Computed values

cubic PbTiO3 (Pm-3m), started as Pm-3m
functional: PBE
volume per atom: 12.5 Å³/atom
lab value: PbTiO3 (P4mm): volume = 12.66 Å³/atom (90 K, diffraction)

Tl₂Te₅ (I4/m, tetragonal), under biaxial strain of -1.6% in the (110) plane
functional: PET-OMat-S+D3(BJ) (machine-learned potential)
volume per atom: 33.0 Å³/atom

2H-GaAs
functional: optB86b-vdW
volume per atom: 23.2 Å³/atom
lab value: GaAs (F-43m): volume = 22.59 Å³/atom (diffraction)

CuIn (P-3m1)
functional: MACE-MPA-0 (machine-learned potential)
volume per atom: 19.0 Å³/atom

PtZn₃Se₃Te (P4/mmm, tetragonal)
functional: RPBE
volume per atom: 21.4 Å³/atom

Sn₄GePb₇ (Cm, monoclinic)
functional: WC
volume per atom: 38.2 Å³/atom

wurtzite GaSb (P6₃mc, hexagonal)
functional: PBE
volume per atom: 30.0 Å³/atom

CePt2Si2 (P4/nmm)
functional: PBE
volume per atom: 17.8 Å³/atom

LaNbO₄ (I4₁/a, tetragonal), under biaxial strain of +3% in the (001) plane
functional: MACE-MPA-0 (machine-learned potential)
volume per atom: 15.0 Å³/atom
lab value: unstrained LaNbO4 (C2/c): volume = 13.85 Å³/atom (diffraction)

Se (P3₁21, trigonal), under biaxial strain of +1.5% in the (0001) plane
functional: PBEsol+D3(BJ)
volume per atom: 22.7 Å³/atom
lab value: unstrained Se (P3121): volume = 27.26 Å³/atom (diffraction)

orthorhombic KNbO₃
functional: LDA
volume per atom: 12.5 Å³/atom
lab value: volume = 12.94 Å³/atom (diffraction)

GePbCSn (P3m1, trigonal)
functional: r2SCAN
volume per atom: 22.9 Å³/atom

PtPd₂ (P-3m1, trigonal)
functional: MACE-MPA-0 (machine-learned potential)
volume per atom: 15.5 Å³/atom

Mg3S2Te (P3m1)
functional: SevenNet-0 (machine-learned potential)
volume per atom: 26.5 Å³/atom

ZrW5N6 (P-31m), +1% uniaxial strain along [1-100]
functional: PET-OMAD-S (machine-learned potential)
volume per atom: 10.3 Å³/atom

ZrTiO4 (I-4m2), +1% biaxial strain in the (001) plane
functional: PET-MAD-S 1.6 (machine-learned potential)
volume per atom: 12.9 Å³/atom

kesterite Cu₂ZnSnS₄
functional: PBE+D3
volume per atom: 19.8 Å³/atom
lab value: volume = 20.02 Å³/atom (293 K, diffraction)

Sn2SSe (R-3m)
functional: PET-OMat-S (machine-learned potential)
volume per atom: 26.4 Å³/atom

ordered Ge₀.₅Si₀.₅C (P-6m2, hexagonal), -1% axial strain in the [0001] direction
functional: vdW-DF-cx
volume per atom: 14.9 Å³/atom

B₂NP (P-6m2, hexagonal), at a pressure of 1.5 GPa
functional: GFN1-xTB (tight binding)
remark: doubtful: it relaxed to a cell whose proportions differ from the given one's by over 8%
volume per atom: 12.3 Å³/atom

GeBi₂Sb₂Te₇ (P-3m1, trigonal), +1.5% axial strain in the [11-20] direction
functional: rev-vdW-DF2
volume per atom: 32.6 Å³/atom

hcp Ru (P6₃/mmc, hexagonal), under biaxial strain of -3.6% in the (11-20) plane
functional: GFN1-xTB (tight binding)
volume per atom: 13.4 Å³/atom
lab value: unstrained Ru (P63/mmc): volume = 13.57 Å³/atom (diffraction)

TaNbS8 (P422)
functional: PET-MAD-S 1.6 (machine-learned potential)
volume per atom: 18.8 Å³/atom

Pb8S2Se3Te3 (Pmm2)
functional: PBE
volume per atom: 32.0 Å³/atom